DFT results

Calculations on the Pt_Au defect in rhombohedral AuPd in No. 166 (in-plane biaxial strain of -0.5%, (0001) orientation (pseudocubic {111}), 1-in-16 substitution) with PBEsol yield a ΔE_sub of 0.38 eV.

Calculations on trigonal ordered NbMoS2.5Se1.5 in No. 156 with rev-vdW-DF2 (remark: doubtful) yield a near-Fermi-level density of states (DOS, window half-width ≈ 0.4 eV) of 0.388 states/eV per atom.

With r2SCAN, we obtain for hexagonal In3ScC3 in No. 187 a theoretical E_gap of 0.00 eV.

With HSE06, we obtain for tetragonal Sc2GaBAl4N8 in No. 119 (remark: doubtful: it includes the strain energy of another functional's geometry) a formation energy referenced to the P-42m phases of ScGaAl2N4 and ScBAl2N4 of 37.43 meV atom⁻¹.

With PBEsol, we obtain for monoclinic AlBN2 in No. 8 (remark: doubtful) a harmonic average of the effective mass of holes over crystal directions of 0.943 m0.

With PBEsol, we obtain for the (001) surface of CaF2 in Pnma (10.4 Å film) a conduction band minimum below the vacuum level of 1.16 eV.

With PBEsol, we obtain for monoclinic TiSiN2O in No. 8 a cell volume per atom of 13.0 Å³/atom.

With PBEsol, we obtain for a (100)-oriented tetragonal Pt2LaGeSi surface in No. 129 (8.7 Å thin film) a near-Fermi-level density of states (DOS, window half-width ≈ 0.2 eV) of 0.376 states/eV per atom.

Calculations on the (11-20) surface of Ca2N in R-3m (5.4 Å film) with PET-MAD-S 1.6 (machine-learned potential) yield a specific surface energy of 0.97 J/m^2.

Calculations on cubic cesium cadmium chloride in No. 221 with PET-OMat-S (machine-learned potential) yield a bulk modulus K of 29 GPa.

Calculations on orthorhombic ordered Hf0.5Ti0.5VO4 in No. 35 with PBE yield a net magnetic moment μ of 0.17 μB per atom.

With r2SCAN+D3(BJ), we obtain for a sheet of Bi2Te2Se in R-3m (1 layer) an ionization potential (IP) of 5.58 eV.

Calculations on the O_N defect (next to 3 Mo and 3 W) in trigonal Mo2W2TaN5 in No. 156 (1 out of 20) with PBEsol+U yield a near-Fermi-level density of states (DOS, window half-width ≈ 0.4 eV) of 0.451 states/eV per atom.

Calculations on the N_O defect (4-fold site) in monoclinic Cu2Na2TeO6 in No. 12 (1 out of 24) with r2SCAN yield a lattice constant a of 5.785 Å, a cell length b of 8.644 Å, a c-axis length of 5.959 Å, an average nearest-neighbor distance at the 2-coordinate dopant site of 1.928 Å and a per-atom volume change ΔV/V0 of 0.366 %.

With PBEsol, we obtain for a (11-20)-oriented NiAs-type iron telluride surface (8.0 Å thin film) a work function of 4.57 eV. Experimentally, FeTe (P4/nmm) has a work function of 4.43 eV (film, 10 layers, (001) face, UPS).

With AM05, we obtain for the (001) surface of Ta in Im-3m (16.4 Å film) a work function of 3.76 eV. As measured, it has a work function of 4.15 eV (single crystal, (001) face).

Calculations on roquesite (copper indium sulfide) with PBE+D3 (remark: doubtful: it includes the strain energy of another functional's geometry) yield a heat of formation of -0.58 eV atom⁻¹. As measured, it has a formation enthalpy of -221.7 kJ/mol, or -0.5744 eV/atom.

Calculations on monoclinic ordered In0.125Ga0.375Al0.5P0.75As0.25 in No. 6 with PET-OMat-S+D3(BJ) (machine-learned potential) yield a bulk modulus K of 79 GPa.

Calculations on the (11-20) surface of SrMn2P2 in P-3m1 (7.5 Å film) with LDA yield a work function of 3.54 eV.

Calculations on a (101)-oriented tetragonal FeZr2 surface (6.3 Å thin film) with r2SCAN yield a work function of 3.81 eV.

With PBEsol, we obtain for a (001)-oriented monoclinic CrCoSi2 surface in No. 4 (13.6 Å thin film) a work function of 4.02 eV.

With SevenNet-0 (machine-learned potential), we obtain for the Sb_Si defect (site 2 of 2) in tetragonal ordered Ge0.5Si2.5N4 in No. 82 (1 out of 10) a ΔE_sub of 4.43 eV.

Calculations on a (110)-oriented aluminum antimonide surface (8.7 Å thin film) with PBE+D4 (remark: doubtful: it includes the strain energy of another functional's geometry) yield a specific surface energy of 0.75 J/m^2.

Calculations on a (11-20)-oriented trigonal ordered CdS0.5Se0.5 surface in No. 156 (8.4 Å thin film) with PBE+D3(BJ) yield a conduction band minimum below the vacuum level of 4.19 eV.

Calculations on rhombohedral ordered ZnS0.25Se0.75 in No. 160 with PBEsol yield a cell volume per atom of 21.5 Å³/atom.

Calculations on the neutral Sb_Te defect (3-fold site) in rhombohedral Sb2SeTe2 in No. 160 (35-atom supercell, elemental reference states) with r2SCAN+D3(BJ) (remark: doubtful: it includes the strain energy of another functional's geometry) yield an E_form of 0.52 eV.

With PBEsol, we obtain for the In_Si defect (site 1 of 5) in trigonal GeSi5C5Sn in No. 156 (1 out of 15) a lattice constant a of 3.263 Å, a c-axis length of 16.77 Å, an average nearest-neighbor distance at the 4-coordinate dopant site of 2.217 Å and a per-atom volume change ΔV/V0 of 2.881 %.

Calculations on cubic HfRbKCl6 in No. 216 with PBEsol (remark: doubtful) yield a conduction-band effective mass of 1.35 m0.

Calculations on a (010)-oriented orthorhombic Pt3Sc2Si2 surface in No. 55 (13.1 Å thin film) with vdW-DF-cx yield a near-Fermi-level density of states (DOS, window half-width ≈ 0.2 eV) of 0.385 states/eV per atom.

Calculations on hexagonal ordered In0.5Ga0.5S in No. 186 (with +1.5% equibiaxial strain applied parallel to (0001)) with PBE+D3(BJ) yield a lattice constant a of 3.777 Å and a c-axis length of 15.72 Å.

With PBE, we obtain for hexagonal Nb3Ti2N5 in No. 187 (remark: doubtful: it includes the strain energy of another functional's geometry) a heat of formation of -1.22 eV atom⁻¹.

Calculations on zinc-blende beryllium selenide with PBEsol yield a mean high-frequency relative permittivity of 6.120, an orientationally averaged refractive index in the long-wavelength limit of 2.474 and an extraordinary minus ordinary refractive index of 0.000. Measurements on it find an electronic permittivity of 6.1.